DFT results

SCAN predicts that cubic potassium metaaluminate has a calculated E_g of 3.50 eV.
HSE03 gives Bi2CaMg2 in P-3m1 a calculated E_g of 0.99 eV.
As measured, SiO2 (P42/mnm) has an optical gap of 8.75 eV (single crystal, 290 K, optical absorption threshold). AM05 predicts that stishovite (SiO2) in P42/mnm has a calculated E_g of 5.20 eV.
r2SCAN predicts that CdHgSe2Te2Zn2 in Cmm2 ([010]–[100] shear strain: +2.25%) has a calculated E_g of 0.56 eV.